Computed values

r2SCAN+rVV10 gives NaTl₂NpCl₆ (sodium thallium neptunium chloride) in C2/m a volume of 29 Å³ per atom.
DFT (r2SCAN) predicts that intermetallic EuIrIn₄ in Cmcm has a volume of 24 Å³ per atom. When EuIrIn4 (Cmcm) is measured, the volume is 23.69 Å³/atom (293 K, diffraction).
DFT (r2SCAN) predicts that Co₅Ge₃ (cobalt germanide) in Cmmm has a volume of 12 Å³ per atom.
DFT (r2SCAN) gives EuNpO3 in Pnma a volume of 16 Å³ per atom.
r2SCAN+rVV10 gives C₂₅H₂₀N₂O₈ in P1 a volume of 9 Å³ per atom.
DFT (r2SCAN) predicts that Sc₃Ir₅Si₂ (scandium iridium silicide) in P4/mbm has a volume of 16 Å³ per atom.
DFT (r2SCAN) gives intermetallic PtSn₄ in P4/nbm a volume of 24 Å³ per atom. Measurements on PtSn4 (Ccce) find a volume of 23.39 Å³/atom (diffraction).
DFT (r2SCAN) gives MgPdTe (magnesium palladium telluride) in F-43m a volume of 21 Å³ per atom.
DFT (r2SCAN) predicts that Ca₂MgPuO₆ (calcium magnesium plutonium oxide) in P2₁/c has a volume of 13 Å³ per atom.
r2SCAN+rVV10 predicts that LaAg₂Sb₂ (lanthanum silver antimonide) in Cmcm has a volume of 25 Å³ per atom.
r2SCAN+rVV10 predicts that C₆H₁₅Cl₃N₃Sc in P2₁/m has a volume of 11 Å³ per atom. When C6H15Cl3N3Sc (P21/m) is measured, the volume is 11.37 Å³/atom (150 K, diffraction).
DFT (r2SCAN) predicts that Ba(BrO3)2 in C2/c has a volume of 18 Å³ per atom. In the lab, it shows a volume of 17.99 Å³/atom (diffraction).
r2SCAN+rVV10 gives PbIn₂I₂Br₂ in C2/m a volume of 37 Å³ per atom.
DFT (r2SCAN) predicts that NaSnO(AsO4) in C2/c has a volume of 13 Å³ per atom.
DFT (r2SCAN) gives Y₃UN₄ (yttrium uranium nitride) in I4/mmm a volume of 15 Å³ per atom.
DFT (r2SCAN) gives intermetallic Mg₃Pd₃In₂ in Immm a volume of 19 Å³ per atom.
DFT (r2SCAN) gives InSbO4 in P21/c a volume of 12 Å³ per atom.
DFT (r2SCAN) gives K₃Li₂GaF₉ (potassium lithium gallium fluoride) in P-3m1 a volume of 12 Å³ per atom.
DFT (r2SCAN) predicts that Sc3Ag4Ge2 in P-62m has a volume of 19 Å³ per atom.
r2SCAN+U gives NaPu(PO₄)₂ in C2/m a volume of 14 Å³ per atom.
r2SCAN+U predicts that CsCeIn₂I₆ (cesium cerium indium iodide) in R3 has a volume of 51 Å³ per atom.
r2SCAN+rVV10 gives AcIF₂ in P-3m1 a volume of 24 Å³ per atom.
DFT (r2SCAN) gives Cs₂Au₂Tl₂O (cesium gold thallium oxide) in C2/m a volume of 30 Å³ per atom.
DFT (r2SCAN) gives Mg₄PtSi₂ (magnesium platinum silicide) in R-3m a volume of 20 Å³ per atom.